Simulation summary

Task: estimate the r2SCAN+rVV10 result for HfZr3O8 in P1 (+1.5% biaxial strain in the (001) plane, other dimensions held).
Answer: theoretical E_gap 4.27 eV

Q: What does optPBE-vdW give for K2HgSe2 in C2/m?
A: The theoretical E_gap is 1.48 eV.

Task: estimate the HLE17 result for Sb2STe2 in P2/m (+1% uniaxial strain along [010]).
Answer: theoretical E_gap 0.49 eV

Task: estimate the DSH result for scheelite-type SrMoO4 (at 8 GPa).
Answer: theoretical E_gap 6.79 eV

Q: What does HISS give for orthorhombic SrCuO2 (+2% uniaxial strain along [010], other dimensions held) (remark: doubtful)?
A: The theoretical E_gap is 1.54 eV.
In the lab, SrCuO2 (Cmcm) shows an optical gap of 1.42 eV (roughly, for light polarised along the Cu–O chains, at 300 K, by optical absorption and photoreflectance, on a single crystal).

Q: What does r2SCAN50 give for Ga2InP2As in Pmm2?
A: The theoretical E_gap is 3.75 eV.

Q: What does GGA-PBEsol give for double perovskite Ba2FeMoO6 in Fm-3m (-1.6% biaxial strain in the (110) plane)?
A: The theoretical E_gap is 0.00 eV.

Task: estimate the HSE06 hybrid DFT result for CuMoO4-III (+2% biaxial strain in the (001) plane).
Answer: theoretical E_gap 2.68 eV

Q: What does r2SCAN meta-GGA give for BaMnNiAs2 in I-4m2 (spins up-up-down)?
A: The theoretical E_gap is 0.00 eV.

Q: What does r2SCAN+rVV10 give for SnPt3S8 in C2/m (+2.4% biaxial strain in the (100) plane)?
A: The theoretical E_gap is 0.66 eV.

Task: estimate the HSE06 hybrid DFT result for tetragonal SrWO4 (-1.5% uniaxial strain along [110]).
Answer: theoretical E_gap 6.07 eV

Task: estimate the LC-ωPBE result for Ba3Fe3Si2TaO14 in P321 (spins up-up-down).
Answer: theoretical E_gap 9.53 eV